Formula, Space group, Case, Functional, Result, measured
rhombohedral LaCuO3, -, uniaxial strain ∥ [0001]: -3%, DFT-PBEsol, volume 11.2 Å³ per atom, unstrained LaCuO3 (R-3c): volume = 11.54 Å³/atom (diffraction)
KIrSe2, R-3m, on the lattice of KIrS2, DFT-HSE06, bulk modulus 114 GPa, -
Pt7Ni5, Pmm2, "biaxial ε_∥ = -1%, (010) plane", HSE12, computed band gap 0.00 eV, -
ordered Sn0.5Si6.5Pb, P-42m, same cell size and shape as SnGe2Si13, DFT-r2SCAN, shear modulus (Hill average) 52.16 GPa; Young's modulus (Hill average) 135.0 GPa; elastic constant C11 161.2 GPa; elastic constant C12 82.98 GPa; elastic constant C13 83.60 GPa; elastic constant C33 159.8 GPa, -
MoW5Ir4Ni2, Cm, "biaxial ε_∥ = +2.4%, (001) plane", PET-OMAD-S (machine-learned potential), "energy relative to the unstrained cell 18.67 meV/atom; mean in-plane stress, positive in tension 8.581 GPa", -
C2H4O2, Pna21, -, HSE06+D3(BJ), computed smallest direct gap 7.212 eV, -
Zn4TaNbO9, P3c1, -, DFT-r2SCAN, formation energy -2.29 eV per atom, -
Na4Si3Ge, Pmm2, "+1% biaxial strain in the (010) plane, other dimensions held", DFT-r2SCAN, "density of states within about 0.2 eV of the Fermi level 0.262 states/eV per atom; energy relative to the unstrained cell 1.453 meV/atom; mean in-plane stress, positive in tension 0.899 GPa", -
Sr4Zn3Ga, Pmm2, -, r2SCAN+SOC, density of states within about 0.2 eV of the Fermi level 0.791 states/eV per atom, -
hexagonal FeGe, -, -, DFT-PBEsol, magnetic moment 0.64 μB per atom, "FeGe (B20, P213): saturation moment per atom = 0.5 μB (bulk, field-saturated helimagnet)"
Sn2CdBr6, P-31m, -, r2SCAN+rVV10, formation energy -1.06 eV per atom, -
C6H14AgN4O12, P-1, -1% biaxial strain in the (001) plane, HSE06+D3(BJ), computed band gap 0.00 eV, -
MgTiCdGa, Pmmm, -, DFT-PBEsol, computed band gap 0.00 eV, -
Pt2CuZn, Pmmm, -, HSEsol, computed band gap 0.00 eV, -
ordered Hf0.25Zr0.75S2, P-4m2, -, DFT-r2SCAN, formation energy -1.57 eV per atom, -
GdLa2O4Cl, P4/mmm, -, DFT-HSE06, volume 18.8 Å³ per atom, -